formula & symmetry & system & theory & result & measured \\
\hline
Cu2CoI4 & I-42m & - & r2SCAN+U+rVV10 & V/N 30.1 Å^3/atom & - \\
Sn$_{4}$AuCs$_{5}$ & P$\bar{1}$, No. 2 & - & HSE06 & theoretical minimum direct band gap 1.18 eV & - \\
LiMn2CrO6 & R3 & - & PBE & net spin moment 0.00 μB/atom & - \\
CrAlO$_{3}$ & R32, No. 155 & - & r2SCAN+U & V/N 9.1 Å^3/atom & - \\
Fe3(PO4)2 & Pbca & - & r2SCAN+U & net spin moment 0.00 μB/atom & - \\
CsRb2Au3Bi2 & R-3m & - & r2SCAN+rVV10 & V/N 33.9 Å^3/atom & - \\
WICl & P$\bar{1}$, No. 2 & - & r2SCAN+rVV10 & inter-chain binding energy per unit length 244 meV/Å & - \\
TlSe-type GaInTe$_{2}$ & - & compare: elements & LDA & V$_{LDA}$ 27.48 Å^3/atom; energy of formation ΔE$_{f}$ (DFT-LDA) -0.254 eV/atom & - \\
rock-salt CsH & Fm$\bar{3}$m, No. 225 & - & PBE & theoretical minimum direct band gap 2.36 eV & band gap 4.4 eV (at zero pressure) \\
Bi$_{2}$LuO$_{4}$Cl & P4/mmm, No. 123 & - & PBE & V/N 17.0 Å^3/atom & volume 16.18 Å³/atom (diffraction) \\
SiO$_{2}$ & I$\bar{4}$2d, No. 122 & - & r2SCAN & V/N 14.1 Å^3/atom & SiO2 (P3121): volume 12.58 Å³/atom (diffraction) \\
cubic antiperovskite AgMn$_{3}$N & - & - & r2SCAN & largest site-resolved magnetic moment 3.30 μB; magnetisation μ$_{0M}$ 1.96 T; absolute DOS spin polarization at E$_{F}$ 19 %; FM stabilisation energy against the most favourable competing order 12 meV per magnetic atom & ordered moment 3.1 μB (powder, for Mn, 4.2 K, neutron diffraction) \\